First-principles data

Mo3Ru2Cu [#123] by DFT-HSE06 (remark: doubtful: it includes the strain energy of another functional's geometry) -> heat of formation 0.20 eV/atom
Na2AgAuS2 [#187] by DFT-HSE06 -> mean atomic volume 20.9 Å³ per atom
Cu2ZnSnSe4 [I-42m], +2% biaxial strain in the (110) plane by DFT-PBEsol -> mean atomic volume 23.2 Å³ per atom [measured: unstrained Cu2ZnSnSe4 (I-42m): volume = 22.93 Å³/atom (diffraction)]
zinc-blende AlP [#216], +3% biaxial strain parallel to (111) by PET-OMAD-S (machine-learned potential) -> E(ε) − E(0) 19.45 meV per atom, mean in-plane stress σ_∥ (positive = tensile) 4.896 GPa